DFT results

1. Pt3NiGeSi3 (Pm), at 16 GPa: GGA-PBEsol a-axis length 5.336 Å, unit-cell edge length b 3.489 Å, lattice constant c 5.796 Å, ρ 12.32 g/cm^3, average nearest-neighbour interatomic distance 2.340 Å, min. Pt–1NN distance 2.312 Å
2. In3As2Sb (I-4m2): GGA-PBEsol ρ 5.670 g/cm^3, average nearest-neighbour interatomic distance 2.673 Å, a-axis length 4.405 Å, lattice constant c 18.59 Å, average distance from the In site to its 4 nearest neighbors 2.694 Å
3. ScYOsMg (F-43m): GGA-PBEsol formation energy -0.17 eV/atom
4. Ti3Nb3Al2C4 (P3m1), -1% uniaxial strain along [11-20]: GGA-PBE electronic DOS in a window of about ±0.4 eV centered on the Fermi energy 0.318 states/eV per atom
5. Ga5Al3Se6S2 (P3m1), +2% biaxial strain in the (0001) plane, other dimensions held: PBE+D3(BJ) theoretical minimum direct energy gap 0.671 eV
6. trigonal CoAl2 (P-3m1): GGA-PBEsol longitudinal wave speed cL in a polycrystal 6.696 km/s, polycrystalline shear wave velocity 3.698 km/s, ΘD (elastic) 518.1 K
7. rhombohedral ordered AlAs0.5Sb0.5 (R3m): WC average volume per atom 26.3 Å³ per atom
8. AlB2-type HoB2: GGA-PBE average volume per atom 11.9 Å³ per atom; vs experiment: volume = 11.85 Å³/atom (diffraction)
9. tetragonal ordered Sc0.5In0.5N (P4/mmm), at 3 GPa: GW (G0W0@LDA) theoretical minimum direct energy gap 1.522 eV
10. hexagonal BAs (P6_3/mmc): DFT-LDA (remark: without LO-TO splitting) maximum zone-center phonon frequency (no LO-TO splitting) 851 1/cm; vs experiment: BAs (zinc blende, F-43m): highest zone-centre phonon = 697.7 cm⁻¹ (single crystal, Raman spectroscopy)
11. rock-salt InN: DFT-LDA average volume per atom 12.1 Å³ per atom; vs experiment: InN (P63mc): volume = 15.39 Å³/atom (diffraction)
12. BiTaO4 (I41/amd): GGA-PBEsol relative energy vs. the Cmmm polymorph 13.02 meV/atom
13. orthorhombic SnGe3Si2N8 (Imm2), (001) in-plane biaxial strain of +2%: SCAN hole effective mass (harmonic mean over directions) 0.933 m0
14. hexagonal PbGe (P6_3mc): MACE-MPA-0 (machine-learned potential) average volume per atom 31.9 Å³ per atom
15. hexagonal In2NBr (P-6m2): r²SCAN+rVV10 average volume per atom 25.9 Å³ per atom
16. trigonal ordered WS0.5Se1.5 (P3m1), (0001) in-plane biaxial strain of -2.4%: rev-vdW-DF2 average electron effective mass 0.43 m0